Calculated properties

With PBEsol, we obtain for Nb2Li2Se3S in P3m1 (+1.5% strain applied along the [11-20] axis) an atomic volume of 17 Å3/atom.

With HSE06, we obtain for RuCaBa2O6 in I4/m (remark: not the ground state) an atomic volume of 14 Å3/atom.

With r2SCAN, we obtain for TiMo2SiC4 in P3m1 an atomic volume of 12 Å3/atom.

Calculations on SnAlV3Nb3 in R3 with r2SCAN yield an atomic volume of 16 Å3/atom.

With rVV10, we obtain for AsS2 in C2/m an atomic volume of 22 Å3/atom.

Calculations on Cu2VS4 in P-42m (+2.4% biaxial strain in the (001) plane) with r²SCAN+D3(BJ) yield an atomic volume of 21 Å3/atom.

With WC, we obtain for La2PtO2 in I4/mmm an atomic volume of 19 Å3/atom.

With r2SCAN, we obtain for Al2In6N5As3 in Cm an atomic volume of 18 Å3/atom.

Calculations on Sn2Ge2SSe3 in Pm with rVV10 yield an atomic volume of 26 Å3/atom.

Calculations on Cs2SCl6 in Fm-3m with PET-OMAD-S (machine-learned potential) yield an atomic volume of 29 Å3/atom.

Calculations on PtFe in Fddd with HSE06 yield an atomic volume of 14 Å3/atom. As measured, PtFe (P4/mmm) has a volume of 13.70 Å³/atom (diffraction).

Calculations on KGeNO in Pmmn with HSE06 yield an atomic volume of 12 Å3/atom.

With BEEF-vdW, we obtain for Sc2TeS in R3m ((11-20) plane strained biaxially by -1%) an atomic volume of 21 Å3/atom.

With Stillinger-Weber (force field), we obtain for ZnSe in R3m an atomic volume of 23 Å3/atom. In experiments on ZnSe (F-43m), the volume is 22.76 Å³/atom (diffraction).

Calculations on In4Se3S in R3m (at 0.5 GPa) with HSE06+D3(BJ) yield an atomic volume of 27 Å3/atom.

Calculations on InZnY2 in P4/mmm (-2.4% strain applied along the [001] axis) with MACE-MPA-0 (machine-learned potential) yield an atomic volume of 25 Å3/atom.

Calculations on Ta2Nb3VC6 in P3m1 with PBEsol yield an atomic volume of 11 Å3/atom.

Calculations on Zr2YN3 in I4/mmm ((001) plane strained biaxially by -0.5%) with HSE06 yield an atomic volume of 13 Å3/atom.

With PBEsol, we obtain for AlIn3Te6 in R3 an atomic volume of 30 Å3/atom.

With HSE06, we obtain for Ga3AlS4Te2 in Cm an atomic volume of 26 Å3/atom.

With LDA, we obtain for TiCrSi4C6 in Pmm2 (remark: doubtful) an atomic volume of 11 Å3/atom.

With HSE06, we obtain for Al3Ga2CuY3 in P-62m an atomic volume of 20 Å3/atom.

Calculations on BaCa3CdTe5 in Cm with BEEF-vdW yield an atomic volume of 35 Å3/atom.

Calculations on Sc2PSe in C2/m with HSE06 yield an atomic volume of 19 Å3/atom.

Calculations on Sn2Ru3CoMn2 in Fmmm with PBEsol yield an atomic volume of 14 Å3/atom.

Calculations on AlCu2Ni in P4/mmm with r2SCAN yield an atomic volume of 12 Å3/atom.

With HSE06+D3(BJ), we obtain for OsOI2 in Immm an atomic volume of 23 Å3/atom.

With HSE06, we obtain for RbBC in P63/mmc an atomic volume of 13 Å3/atom.

With PET-OMAD-S (machine-learned potential), we obtain for NiPtCu2 in Pmmm an atomic volume of 12 Å3/atom.

With HSE06, we obtain for GaIrGe in F-43m an atomic volume of 17 Å3/atom.

With PBEsol, we obtain for Au4CaSb2 in R-3m an atomic volume of 21 Å3/atom.

With BLYP, we obtain for VBaN3 in Cmcm an atomic volume of 17 Å3/atom.